Simulation summary

* Ta$_{3}$W$_{3}$Mo$_{2}$ (Immm), [001] axis strained uniaxially by +1.2%: PET-OMat-S (machine-learned potential) mean atomic volume 16.8 Å³ per atom
* Ti$_{3}$MoN$_{4}$ (R-3m), +3% (0001) biaxial strain: r2SCAN-L calculated bandgap 0.00 eV
* Ga$_{3}$Al$_{2}$P$_{4}$Sb (Imm2): GFN1-xTB (tight binding) elastic-constant Debye temperature T$_{D}$ 327.9 K
* MnSe (P6$_{3}$/mmc): GGA-PBEsol (remark: doubtful) mean atomic volume 17.7 Å³ per atom [expt.: MnSe (P63mc): volume 24.70 Å³/atom (diffraction)]
* FeIr$_{4}$AgGa$_{2}$ (P4/mmm): r²SCAN (remark: doubtful: it includes the strain energy of another functional's geometry) formation energy from the elements -0.13 eV/atom
* Ti$_{7}$W$_{6}$ (R-3m): SevenNet-l3i5 (machine-learned potential) bulk modulus B 164 GPa
* Ta$_{2}$Re (I4/mmm): AM05 DOS near E$_{F}$ (about ±0.2 eV) 0.353 states/eV per atom, average Fermi velocity 7.487 10⁵ m/s
* SrMnAs (P4/nmm), P = 4.5 GPa: PET-OMat-S (machine-learned potential) bulk modulus B 61 GPa